{"formula": "Hf2Ge", "sg": "I4/mcm", "case": "+1.5% [001] uniaxial strain", "xc": "DFT-PBEsol", "strain energy [meV atom⁻¹]": 3.041, "uniaxial stress (+ tensile, − compressive) [GPa]": 3.438}
{"formula": "Pd3Fe5Cr2", "sg": "P2/m", "case": "strained +2.25% in shear between [001] and [010]", "xc": "DFT-PBEsol", "remark": "doubtful", "magnetization M [Bohr magnetons per atom]": 0.9}
{"formula": "LaLuH2O2S2", "sg": "Pm", "xc": "r2SCAN0", "computed Eg^dir [eV]": 4.938}
{"formula": "CdZnAgPd", "sg": "F-43m", "xc": "hybrid DFT (HSE06)", "B0 [GPa]": 105}
{"formula": "Bi2Ba2O7", "sg": "C2/m", "case": "(010) biaxial strain, ε = -1.2%", "xc": "DFT (r2SCAN)", "computed band gap [eV]": 1.5}
{"formula": "stannous telluride", "sg": "I4/mmm", "xc": "SCAN", "N(E) within ~0.2 eV of EF [states/eV per atom]": 0.161, "average electron speed at the Fermi level [10⁵ m/s]": 4.833}
{"formula": "barium gallate", "sg": "Pnma", "xc": "GW (G₀W₀@PBE)", "computed Eg^dir [eV]": 3.670}
{"formula": "C5RuSe5", "sg": "C2/c", "case": "under 4 GPa", "xc": "r2SCAN+rVV10", "directionally averaged hole effective mass (harmonic mean) [m_0]": 0.934}
{"formula": "Cu8Pd", "sg": "I4/mmm", "case": "+1.2% [001] uniaxial strain", "xc": "PET-OMAD-S (machine-learned potential)", "average volume per atom [Å^3/atom]": 12}
{"formula": "Y3Li2SrS6", "sg": "C2/m", "xc": "PET-OMat-S (machine-learned potential)", "remark": "without LO-TO splitting", "highest optical phonon frequency at Γ [cm⁻¹]": 296}
{"formula": "C7H8O2Te", "sg": "P-1", "xc": "r2SCAN+D3(BJ)", "remark": "without LO-TO splitting", "highest optical phonon frequency at Γ [cm⁻¹]": 3226}
{"formula": "wurtzite cadmium(II) telluride", "xc": "hybrid DFT (HSE06)", "computed band gap [eV]": 1.6, "expt.": "CdTe (P63mc): band gap 1.47 eV (film, UV-Vis absorption)"}
{"formula": "manganese aluminum germanide", "sg": "Pmmn", "case": "+−+− spin arrangement", "xc": "hybrid DFT (HSE06)", "computed band gap [eV]": 0.0, "expt.": "MnAlGe (P4/nmm): band gap 0 eV (metallic, no gap)"}
{"formula": "RbCuC2", "sg": "P4/mmm", "xc": "DFT (LDA)", "B0 [GPa]": 39}
{"formula": "SnZrHfS6", "sg": "R-3", "xc": "rev-vdW-DF2", "electron effective mass m* [m_0]": 0.53}
{"formula": "C16H15", "sg": "P-1", "case": "under 0.5 GPa", "xc": "DFT (LDA)", "computed Eg^dir [eV]": 1.162}